According to DFT (PBEsol), L11 NiCu has a volume of 10.8 Å³ per atom.
According to r2SCAN+rVV10, In₂CdCo₆Sc₃ (C2/m) has a density of states within about 0.4 eV of the Fermi level of 0.645 states/eV per atom and an energy of mixing from ScCo2In and ScCo2Cd in the P4/mmm structure of 16.20 meV/atom.
According to GFN1-xTB (tight binding), SnSi₅C₆ (P3m1) has a hole mass (harmonic mean over directions) of 1.193 m_e, a shear modulus (Hill average) of 124.3 GPa, a Young's modulus (Hill average) of 309.1 GPa, an elastic constant C11 of 397.9 GPa and an elastic constant C12 of 129.0 GPa.
According to BEEF-vdW, Ti₂HfSiC₄ (P3m1) has a theoretical smallest direct gap of 0.956 eV.
According to hybrid DFT (HSE06), Al₃V₂Nb (C2/m) has an energy of formation of -0.34 eV per atom.
According to DFT (PBEsol), NbYO₄ (P2/c) (at p = 2.5 GPa) has a volume of 11.8 Å³ per atom. Measurements on NbYO4 (C2/c) at ambient pressure find a volume of 12.36 Å³/atom (diffraction).
According to DFT (PBEsol), NaKO (Cmce) has an energy of formation of -1.05 eV per atom.
According to PET-OMat-S (machine-learned potential), LuAlTa2O8 (Imm2) (remark: without LO-TO splitting) has a top optical phonon of 833 cm⁻¹.
According to DFT (PBEsol), AlSbO₄ (P2₁/c) (fixed ScSbO₄ cell) (remark: doubtful) has a mean electronic relative permittivity of 4.855 and a long-wavelength refractive index (mean over directions) of 2.203.
According to PET-OMAD-S (machine-learned potential), rock-salt ScSb (Fm-3m) has a longitudinal speed of sound in a polycrystal of 4.533 km/s, a transverse speed of sound in a polycrystal of 2.533 km/s and an elastic Debye temperature of 289.3 K.
According to hybrid DFT (HSE06), WVSi₂C₄ (P3m1) has a lowest optical phonon at the zone centre (negative if imaginary) of 86.74 cm⁻¹.
At the SevenNet-0 (machine-learned potential) level, MgBa₃O (Pm3̄m) (under biaxial strain of -2% in the (001) plane) shows an energy relative to the unstrained cell of 4.072 meV/atom and a mean in-plane stress, positive in tension of -0.935 GPa.
At the PET-OMat-S (machine-learned potential) level, Ca₂Rb₂PAs (P4mm) shows a bulk modulus of 21 GPa.
At the DFT (r2SCAN) level, MoNbN (P31m) shows a resistivity at 300 K of 72.1 μΩ cm.
At the DFT (r2SCAN) level, AlSc₂Y₂N₅ (Immm) shows an energy of formation of -1.74 eV per atom.
According to MACE-MPA-0 (machine-learned potential), Si (Ia-3) (+1.8% shear strain between [001] and [110]) has an energy relative to the unstrained cell of 0.987 meV/atom and a shear stress of 0.948 GPa.